Calculated properties

r2SCAN+U run on Magnéli phase V5O9 (P-1) (remark: without LO-TO splitting) finished: ω_max(Γ) = 716 cm^-1
r²SCAN run on CrAgSe₂ (R3m, rhombohedral) (remark: without LO-TO splitting) finished: ω_max(Γ) = 266 cm^-1; vs experiment: highest zone-centre phonon 263.7 cm⁻¹ (single crystal, in the basal plane, 14 K, infrared reflectivity)